Computed values

1. PtPb (space group P6$_{3}$/mmc): r²SCAN ΔH$_{f}$ -0.31 eV per atom; vs experiment: formation enthalpy = -69.39 kJ/mol (high-temperature direct synthesis calorimetry)
2. Sc$_{2}$Ti$_{2}$B$_{5}$C (space group P$\bar{3}$m1): r²SCAN ΔH$_{f}$ -0.93 eV per atom
3. Pd3Pb2S2 (space group C2/m): r²SCAN ΔH$_{f}$ -0.48 eV per atom
4. MoGa$_{2}$ (space group Cmcm): r²SCAN ΔH$_{f}$ -0.18 eV per atom
5. Cs$_{2}$NbVBr$_{6}$ (space group P$\bar{3}$m1): r2SCAN+U+rVV10 ΔH$_{f}$ -1.49 eV per atom
6. AuHg (space group P$\bar{3}$m1): r²SCAN ΔH$_{f}$ 0.10 eV per atom
7. EuMgGa (space group Pnma): r²SCAN ΔH$_{f}$ -0.41 eV per atom
8. CrClF$_{2}$ (space group I4$_{1}$/amd): r2SCAN+U ΔH$_{f}$ -2.47 eV per atom